With r²SCAN+rVV10, we obtain for AlSnN in P3m1 a volume of 16 Å³/atom.
When MnFe2O4 (Fd-3m) is measured, the volume is 10.96 Å³/atom (diffraction). Calculations on MnFe2O4 in R-3 with r2SCAN yield a volume of 14 Å³/atom.
Calculations on BaPbSn in Pnma with r²SCAN+rVV10 yield a volume of 37 Å³/atom.
With r²SCAN+rVV10, we obtain for AlCu<sub>4</sub>P<sub>2</sub> in Cm a volume of 15 Å³/atom.
Calculations on MoFeMgO<sub>4</sub> in Imm2 with HSE06 yield a volume of 11 Å³/atom.
Calculations on Ta<sub>2</sub>BiS<sub>7</sub> in P2<sub>1</sub>/m with r²SCAN+rVV10 yield a volume of 22 Å³/atom.
Calculations on Sn<sub>2</sub>GaCuO<sub>6</sub> in C2/m (ISPIN = 1) with r²SCAN+rVV10 yield a volume of 12 Å³/atom.
Calculations on Co2B2O3Se3 in P1 with r²SCAN+rVV10 yield a volume of 14 Å³/atom.
With r2SCAN, we obtain for KOsBeH7 in P21 a volume of 11 Å³/atom.
Calculations on YMo4N5 in Pmma with r2SCAN yield a volume of 12 Å³/atom.
Calculations on Tc<sub>3</sub>La<sub>2</sub>O<sub>9</sub> in Pmma with HSE06 yield a volume of 13 Å³/atom.
In experiments on Sr2MnMoO6 (P21/c), the volume is 12.81 Å³/atom (diffraction). With r2SCAN, we obtain for Sr2MnMoO6 in P21/c a volume of 13 Å³/atom.
Calculations on Mn<sub>2</sub>SiO<sub>6</sub> in C2/m with r²SCAN+U yield a volume of 9 Å³/atom.
Calculations on V<sub>4</sub>ZnO<sub>9</sub> in P4/n with r²SCAN+U yield a volume of 12 Å³/atom.
With r²SCAN+rVV10, we obtain for CuNbSiSb in P4/nmm a volume of 16 Å³/atom.
Calculations on NiTa<sub>2</sub>O<sub>4</sub>Se<sub>2</sub> in P2<sub>1</sub>/c with r²SCAN+rVV10 yield a volume of 15 Å³/atom.
In the lab, ScAs (Fm-3m) shows a volume of 20.39 Å³/atom (diffraction). Calculations on rock-salt ScAs in Fm-3m with r2SCAN yield a volume of 21 Å³/atom.
Calculations on Be<sub>2</sub>SiSe<sub>4</sub> in I-4 with r²SCAN+rVV10 yield a volume of 20 Å³/atom.
With r²SCAN+rVV10, we obtain for Sc<sub>2</sub>O<sub>5</sub>Se in P2<sub>1</sub>/c a volume of 13 Å³/atom.
Calculations on Fe<sub>2</sub>(S<sub>2</sub>)(SO<sub>4</sub>)<sub>2</sub>·22H<sub>2</sub>O in P-1 with r²SCAN+rVV10 yield a volume of 9 Å³/atom.
In experiments on La2CoO4 (Cmce), the volume is 13.50 Å³/atom (diffraction). Calculations on orthorhombic La2CoO4 in Cmce with r²SCAN+U yield a volume of 14 Å³/atom.
Calculations on Mg3VO4 in P2/c with r2SCAN yield a volume of 9 Å³/atom.
Calculations on SnZn<sub>4</sub>O<sub>5</sub> in R-3m with r²SCAN+rVV10 yield a volume of 12 Å³/atom.
With r²SCAN+U, we obtain for Hf<sub>2</sub>InFeO<sub>6</sub> in P2<sub>1</sub>/c a volume of 13 Å³/atom.